Calculated properties

compound; space group; system; measured; theory; remark; result
Cd4Hg3S6Se; R3m; -; -; GGA-PBEsol; -; average volume per atom 25.6 Å3/atom
Ni2Pt7; Fmmm, no. 69; -; -; SCAN+rVV10; -; "density of electronic states g(E) within roughly 0.2 eV on either side of the Fermi level 0.926 states/eV per atom; spin polarisation in the vicinity of the Fermi level -28.58 %; highest spin magnetic moment among all atomic sites 1.103 Bohr magnetons"
C18H14N2O2S2; P2_1/c, no. 14; -; -; r²SCAN; doubtful: it includes the strain energy of another functional's geometry; enthalpy of formation -0.12 eV/atom
B4NP2As; P3m1, no. 156; at 7.5 GPa; -; GGA-PBEsol; -; average volume per atom 10.3 Å3/atom
TaNbN2; Imm2, no. 44; -; -; GGA-PBEsol; -; electron effective mass 0.45 m0
SmCoSi; P4/nmm; -; -; GGA-PBEsol; -; "density of electronic states g(E) within roughly 0.2 eV on either side of the Fermi level 3.163 states/eV per atom; spin polarisation in the vicinity of the Fermi level 79.35 %; highest spin magnetic moment among all atomic sites 5.487 Bohr magnetons"
CaAu5Ga2; Immm; -; -; GGA-PBEsol; -; theoretical energy gap 0.00 eV
PZT 50/50; P4mm, no. 99; -; -; GGA-PBEsol; -; "a 3.994 Å; c 8.412 Å; D_calc 8.036 g/cc; nearest-neighbor distance averaged over all atoms 2.066 Å"
RbFeO6I; P312, no. 149; at 20 GPa; -; BLYP; -; magnetization M 0.22 μ_B/atom
Pd20AgAu3; I4/mmm, no. 139; uniaxially strained by +2.4% along [110]; -; EAM (force field); -; average volume per atom 15.1 Å3/atom
LaY2Co2B2O3; I4/mmm, no. 139; under biaxial strain of +0.5% in the (001) plane; -; PBEsol+DMFT; -; theoretical energy gap 0.00 eV
ZrTaW2C4; C2/m, no. 12; -; -; r²SCAN; -; density of electronic states g(E) within roughly 0.2 eV on either side of the Fermi level 0.215 states/eV per atom
BaSiCl6; Fm-3m, no. 225; -; -; RS-DDH; -; theoretical energy gap 6.40 eV
Cs2LiCrBr6; P-3m1, no. 164; moments aligned ↑↑↓; -; MS-PBEl; -; theoretical energy gap 2.50 eV
CoAg; R-3m, no. 166; at 6 GPa; -; HSE06; -; theoretical energy gap 0.00 eV
Ba2Al2O5; P4/mmm; at 10 GPa; -; vdW-DF2; doubtful; hole effective mass mh* harmonically averaged over directions 1.093 m0
C14H12O8S4; P-1, no. 2; uniaxially strained by -1% along [001]; unstrained C14H12O8S4 (P-1): volume = 11.43 Å³/atom (100 K, diffraction); rVV10; -; average volume per atom 11.0 Å3/atom
KBaHgSb; F-43m, no. 216; -; -; GGA-PBEsol; doubtful: two programs disagree under PBEsol; extinction coefficient k at 193 nm 1.534
Nb2AgO6; P-1, no. 2; -; -; GGA-PBEsol; -; average volume per atom 13.1 Å3/atom
NaBe4As3; P4/mmm, no. 123; -; -; r²SCAN; -; theoretical minimum vertical band gap 1.286 eV
YTiNbIr2; I-4m2, no. 119; -; -; HSE03; without LO-TO splitting; highest Γ-point phonon frequency 287 cm-1
NaSc2SbO6; R3, no. 146; -; -; GGA-PBEsol; -; static dielectric constant 13.4
Na3AuS2; R32, no. 155; -; -; r²SCAN; -; theoretical energy gap 2.18 eV
In3AsS3; Cm, no. 8; -; -; sX-LDA; -; theoretical energy gap 0.75 eV
Mg2Sc2Pt3; R-3m; +1.5% biaxial strain in the (0001) plane; -; r²SCAN; -; "density of electronic states g(E) within roughly 0.2 eV on either side of the Fermi level 0.540 states/eV per atom; energy difference ΔE with respect to the unstrained lattice 5.013 meV atom⁻¹; mean in-plane stress (negative in compression) 2.885 GPa"
COTe; R3m, no. 160; -; -; r2SCAN+D3(BJ); -; "Hill shear modulus 4.08 GPa; E_VRH 10.07 GPa; stiffness matrix element C11 9.60 GPa; stiffness matrix element C12 3.19 GPa; stiffness matrix element C13 1.50 GPa"
Ba3CaLa2N4; Pm; at 1.5 GPa; -; GGA-PBEsol; -; density of electronic states g(E) within roughly 0.2 eV on either side of the Fermi level 0.350 states/eV per atom
Zr3SiP; Cmcm; -; -; GGA-PBEsol; -; average volume per atom 19.2 Å3/atom
RbKLi2Cd2Te4; C222, no. 21; -; -; GGA-PBEsol; -; "hole effective mass mh* harmonically averaged over directions 0.367 m0; Hill shear modulus 9.59 GPa; E_VRH 24.94 GPa; VRH Poisson's ratio 0.300; aggregate compressional wave velocity VP 2.664 km/s"
Mg3In2O6; R3m, no. 160; -; -; r2SCAN+rVV10; -; average volume per atom 12.6 Å3/atom
cubic perovskite LAO; -; under biaxial strain of +2% in the (001) plane; -; PBEsol+D3(BJ); -; "energy difference ΔE with respect to the unstrained lattice 10.67 meV atom⁻¹; mean in-plane stress (negative in compression) 7.774 GPa"
Y3Ni2Au3; P-62m; -; -; r²SCAN; -; "D_calc 10.16 g/cc; nearest-neighbor distance averaged over all atoms 2.759 Å; a 7.053 Å; c 3.699 Å; avg. NN distance at the Au site (10 neighbors) 2.996 Å"